Computed values

## GeSe2 [P-3m1]
rev-vdW-DF2 results
volume: 23 Å³/atom

## BaSrTi2O6 [P4/mmm]
MACE-MPA-0 (machine-learned potential) results
volume: 13 Å³/atom

## TaNb5P6 [P-6]
MACE-MPA-0 (machine-learned potential) results
volume: 18 Å³/atom

## rock-salt LuSe
PBEsol results
volume: 21 Å³/atom
observed: volume 21.67 Å³/atom (diffraction)

## delafossite CuTaN2 [R-3m]
r2SCAN results
volume: 12 Å³/atom
observed: volume 12.38 Å³/atom (293 K, diffraction)

## Pt2Si3 [P63/mmc], +2% uniaxial strain along [1-100]
PBE results
volume: 16 Å³/atom

## Ge5Se4Te [C2/m], at 0.5 GPa
PBEsol results
volume: 22 Å³/atom

## Ga3Sc4BN8 [Pm]
PBE results
volume: 12 Å³/atom